{"compound": "HfV6Sn6", "space_group": "P6/mmm, hexagonal", "system": "(10-11)-oriented surface, d_slab = 12.4 Å", "method": "HSE06 hybrid DFT", "calculated Eg [eV]": 0.00}
{"compound": "WPt3", "space_group": "Pmmn, orthorhombic", "system": "(100)-oriented surface, d_slab = 6.8 Å", "method": "r2SCAN+SOC", "calculated Eg [eV]": 0.00}
{"compound": "Mg2Sc2Ir4B", "space_group": "I4/mmm", "system": "(101) surface, 4.7 Å film", "method": "HSE06 hybrid DFT", "calculated Eg [eV]": 0.00}
{"compound": "Rb2CdSnTe4", "space_group": "I-42m, tetragonal", "system": "(100)-oriented surface, d_slab = 13.1 Å", "method": "HISS", "calculated Eg [eV]": 2.17}
{"compound": "Fr2TlRhF6", "space_group": "Fm-3m, cubic", "system": "(110)-oriented surface, d_slab = 9.8 Å", "method": "r2SCAN+SOC", "calculated Eg [eV]": 1.49}
{"compound": "BeZnS2", "space_group": "Cm, monoclinic", "system": "(11-20)-oriented surface, d_slab = 3.6 Å", "method": "DFT-LDA", "calculated Eg [eV]": 3.63}
{"compound": "L12 MnPt3", "space_group": "Pm-3m", "method": "PBEsol+DMFT", "calculated Eg [eV]": 0.00}
{"compound": "FeAuSb4", "space_group": "P2_1/c, monoclinic", "method": "DFT (PBEsol)", "calculated Eg [eV]": 0.00}
{"compound": "3R-TaSe2", "space_group": "R3m", "experiment": "band gap = 0 eV (a metal, no gap)", "method": "rev-vdW-DF2", "calculated Eg [eV]": 0.00}
{"compound": "K2MgZrSe3S", "space_group": "Pm, monoclinic", "method": "DFT-LDA", "calculated Eg [eV]": 0.87}
{"compound": "MoRh4", "space_group": "I4/m, tetragonal", "system": "(110)-oriented surface, d_slab = 12.8 Å", "method": "HSE06 hybrid DFT", "calculated Eg [eV]": 0.00}
{"compound": "MgZr2Mo", "space_group": "P4/mmm, tetragonal", "system": "(110)-oriented surface, d_slab = 9.6 Å", "method": "DFT (PBEsol)", "calculated Eg [eV]": 0.00}
{"compound": "Ca2AgCu2", "space_group": "C2/c", "system": "(100) surface, 14.2 Å film", "method": "r2SCAN+rVV10", "calculated Eg [eV]": 0.00}
{"compound": "Cd4SSe3", "space_group": "C2/m, monoclinic", "method": "DFT (PBEsol)", "calculated Eg [eV]": 0.00}
{"compound": "TiNb", "system": "(110) film, about 14 Å thick, with Fe for the outermost Nb", "method": "r2SCAN meta-GGA", "remark": "doubtful", "calculated Eg [eV]": 0.00}
{"compound": "Ca2Ti2SnO8", "space_group": "C2/m, monoclinic", "system": "(110)-oriented surface, d_slab = 10.5 Å", "method": "HSE06 hybrid DFT", "calculated Eg [eV]": 4.74}